First-principles data

With HSE06, we obtain for Al<sub>2</sub>Ga<sub>2</sub>InP<sub>5</sub> (space group I-4m2) (lattice fixed to that of InGa<sub>2</sub>Al<sub>2</sub>As<sub>5</sub>) a calculated smallest direct gap of 1.813 eV.
With PET-OMat-S (machine-learned potential), we obtain for CrK<sub>3</sub>Mo<sub>2</sub>O<sub>6</sub> (space group C2/m) (remark: not the ground state; doubtful: it relaxed to a cell whose proportions differ from the given one's by over 8%; without LO-TO splitting) a top optical phonon of 493 cm⁻¹.
With PBEsol, we obtain for ordered Zr<sub>0.5</sub>Ti<sub>1.5</sub>N (space group Imma) a lowest optical phonon at the zone centre (negative if imaginary) of 69.90 cm⁻¹.
Calculations on AlC<sub>2</sub>Mo<sub>2</sub>Ti MAX phase with HISS yield a density of states within about 0.4 eV of the Fermi level of 0.353 states/eV per atom.
Calculations on CdHgTe<sub>4</sub>Zn<sub>2</sub> (space group I-4) with HSE06 yield a calculated smallest direct gap of 1.331 eV.
With PET-OMat-S (machine-learned potential), we obtain for AgCsH<sub>3</sub> (space group I4/mmm) an energy of formation of -0.01 eV per atom.
Calculations on Br<sub>2</sub>Cl<sub>4</sub>Cs<sub>2</sub>Zr (space group C2/m) with r2SCAN (remark: doubtful) yield a hole mass (harmonic mean over directions) of 2.929 m_e.
Calculations on Hf<sub>2</sub>Ir (space group P4/mmm) with HSE06 yield a calculated band gap of 0.00 eV.
With PBEsol, we obtain for ordered Sn<sub>0.5</sub>Ge<sub>2.5</sub>C (space group Cmm2) a volume of 18.0 Å³ per atom.
Calculations on Li<sub>2</sub>S<sub>2</sub>ScSe<sub>2</sub>Tl (space group P1) (uniaxial strain ∥ [010]: -2.25%, transverse dimensions constant) with PET-MAD-S 1.6 (machine-learned potential) yield a lowest optical phonon at the zone centre (negative if imaginary) of 63.73 cm⁻¹.
Calculations on HfZn (space group P4/nmm) with HSE06 (remark: without LO-TO splitting) yield a top optical phonon of 172 cm⁻¹.
Calculations on In<sub>2</sub>SeY<sub>2</sub> (space group R-3m) with PET-OMat-S (machine-learned potential) yield a bulk modulus of 57 GPa.
Calculations on ordered In<sub>0.6</sub>Ga<sub>0.4</sub>P (space group I-4m2) with PBEsol (remark: doubtful) yield a static permittivity of 13.9.
Calculations on Rh<sub>5</sub>Ti (space group Cmmm) (uniaxially strained by +1% along [001]) with r2SCAN yield a calculated band gap of 0.00 eV.
With HSE12s+SOC, we obtain for Sc4Nb4Sn3Ge (space group I4mm) a volume of 20.9 Å³ per atom.
Calculations on Cs<sub>3</sub>Cu<sub>2</sub>P<sub>2</sub>Rb (space group Pm) with PBEsol yield a volume of 30.5 Å³ per atom.
With GW (G0W0@r2SCAN), we obtain for Al<sub>3</sub>AsP<sub>2</sub> (space group Cm) a calculated smallest direct gap of 2.404 eV.
With PET-MAD-S 1.6 (machine-learned potential), we obtain for RbSbZn (space group P-6m2) a bulk modulus of 27 GPa.
With PET-OMat-S (machine-learned potential), we obtain for LaO<sub>4</sub>Sr (space group Cm) a volume of 16.8 Å³ per atom.
With PBEsol, we obtain for Co<sub>4</sub>Mg<sub>3</sub>Si<sub>4</sub> (space group I-43m) (remark: without LO-TO splitting) a top optical phonon of 530 cm⁻¹.
Calculations on NaInSTe (space group Cc) with PBEsol yield a lowest optical phonon at the zone centre (negative if imaginary) of 36.07 cm⁻¹, a mean electronic relative permittivity of 5.751 and a long-wavelength refractive index (mean over directions) of 2.398.
With PET-OMat-S (machine-learned potential), we obtain for Al<sub>3</sub>Fe<sub>2</sub>Mn (space group P4/mmm) a lowest optical phonon at the zone centre (negative if imaginary) of 165.1 cm⁻¹.
Measurements on unstrained AlCu2Ti (Fm-3m) find a volume of 13.66 Å³/atom (diffraction). With PBEsol, we obtain for L21 AlCu<sub>2</sub>Ti (uniaxially strained by +3% along [110]) a volume of 13.4 Å³ per atom.
With PET-MAD-S 1.6 (machine-learned potential), we obtain for Hg<sub>2</sub>Pb<sub>4</sub>SSe<sub>4</sub>Te (space group Cm) (lattice fixed to that of Cd<sub>4</sub>Hg<sub>2</sub>Se<sub>4</sub>TeS) (remark: without LO-TO splitting) a top optical phonon of 203 cm⁻¹.